{"formula": "tetragonal Tl₂HSCl", "sg": "P4mm, tetragonal", "xc": "DFT-LDA", "volume [Å³ per atom]": 21.8}
{"formula": "orthorhombic SiSe₂", "sg": "C222, orthorhombic", "xc": "PBEsol+D3(BJ)", "volume [Å³ per atom]": 22.7, "measured": "SiSe2 (Ibam): volume = 28.25 Å³/atom (diffraction)"}